Simulation summary

r²SCAN predicts that KIO3 [No. 7] has a V/N of 17.8 A^3/atom. As measured, KIO3 (P1) has a volume of 17.78 Å³/atom (diffraction).
optB86b-vdW predicts that In2S3 [P-3m1] has a V/N of 24.5 A^3/atom. When In2S3 (R-3c) is measured, the volume is 21.83 Å³/atom (diffraction).
GGA-PBEsol gives Na4Mg5Se5Cl4 [No. 31] a V/N of 26.0 A^3/atom.
GGA-PBEsol gives MgRhGeH [No. 129] a V/N of 13.3 A^3/atom.
r2SCAN+rVV10 predicts that NbWO2Br4 [Cm] has a V/N of 22.1 A^3/atom.
vdW-DF-cx gives NbReO6 [I4mm] a V/N of 14.2 A^3/atom.
r²SCAN gives La2TbS4 [No. 122] a V/N of 22.9 A^3/atom.
r²SCAN predicts that Th3Cd2C [Cmmm] has a V/N of 25.5 A^3/atom.
r2SCAN+rVV10 gives K2TlSbS3 [No. 8] a V/N of 28.7 A^3/atom.
r²SCAN predicts that HfTc4Ga [Cmmm] has a V/N of 15.1 A^3/atom.
r²SCAN predicts that TiAl2Si [I4/mmm] has a V/N of 14.8 A^3/atom.
GGA-PBEsol predicts that YTiO3Cl [No. 12] has a V/N of 14.6 A^3/atom.
r²SCAN predicts that Ce2N2Te [No. 139] has a V/N of 20.4 A^3/atom.
r2SCAN+rVV10 predicts that Cu3AuB4Se8 [No. 81] has a V/N of 17.2 A^3/atom.
r2SCAN+rVV10 predicts that Bi4GaB11S24 [P1] has a V/N of 22.1 A^3/atom.
r2SCAN+D3 gives Y(NH2)3 [No. 161] a V/N of 9.3 A^3/atom.
r2SCAN+rVV10 predicts that RbYZnS3 [No. 63] has a V/N of 25.2 A^3/atom.
r²SCAN predicts that Li4MoO5 [No. 2] has a V/N of 8.8 A^3/atom. Experimentally, Li4MoO5 (P-1) has a volume of 8.91 Å³/atom (diffraction).
r²SCAN gives anti-ReO3 Cu3N a V/N of 13.6 A^3/atom. Experiment gives it a volume of 13.87 Å³/atom (diffraction).
r2SCAN+rVV10 predicts that Sr3InGeN2 [No. 11] has a V/N of 23.5 A^3/atom.
r²SCAN predicts that TiMn2B4 [Immm] has a V/N of 8.5 A^3/atom.
r²SCAN gives Nb3As2Se5 [No. 136] a V/N of 19.2 A^3/atom.
r²SCAN predicts that ThNi2Zn3 [No. 191] has a V/N of 15.7 A^3/atom.
GGA-PBEsol gives Ta2MoRe [Fm-3m] a V/N of 16.1 A^3/atom.
r²SCAN predicts that CsGeAs3O6 [No. 160] has a V/N of 21.6 A^3/atom.
HSE gives Ba3TaCuAs4 [No. 11] a V/N of 30.8 A^3/atom.
r²SCAN gives C15 LaRu2 [No. 227] a V/N of 18.9 A^3/atom. Experimentally, it has a volume of 19.10 Å³/atom (diffraction).
r²SCAN gives Tm2NiAs2 [No. 194] a V/N of 19.7 A^3/atom. In the lab, it shows a volume of 19.85 Å³/atom (diffraction).
r²SCAN predicts that K2Li2(SeO3)(SeO4) [No. 1] has a V/N of 16.0 A^3/atom.
r2SCAN+rVV10 predicts that Li13(PNO3)(PO4)3 [No. 6] has a V/N of 9.5 A^3/atom.
HSE predicts that Ra2SrF6 [Immm] has a V/N of 19.9 A^3/atom.
r²SCAN gives WPt [No. 51] a V/N of 15.2 A^3/atom.